Simulation summary

CaMgAsI (space group Pmm2)
functional: DFT-PBE
Hill-averaged shear modulus GH: 4.55 GPa
modulus of elasticity (Hill average): 12.83 GPa
Poisson's ratio νH in the Hill approximation: 0.409
speed of sound (longitudinal, polycrystalline): 3.167 km/s
speed of sound (shear waves, polycrystal): 1.240 km/s

luzonite-type Ga₃InP₄ (space group P4̄3m)
functional: DFT-PBEsol
bulk modulus: 79 GPa

Pb₈S₇Se (space group P2/m), +1.5% isotropic strain within the (001) plane
functional: DFT-HSE06
calculated Eg^dir: 0.788 eV

La₂GaAlO₆ (space group R3̄)
functional: DFT-HSE06
calculated Eg^dir: 5.978 eV

AsFeO₃ (space group R3m)
functional: DFT (LDA)
net magnetization: 0.00 Bohr magnetons per atom

zinc-blende GaN (space group F-43m)
functional: optB88-vdW
volume: 11.9 Å^3/atom
observed: GaN (P63mc): volume 11.52 Å³/atom (diffraction)

Pb₂MgSn₂Te₅ (space group P4mm)
functional: DFT-r2SCAN
volume: 31.6 Å^3/atom

W₄SeTe₇ (space group P3m1), +2% isotropic strain within the (0001) plane
functional: DFT (LDA)
calculated E_gap: 0.24 eV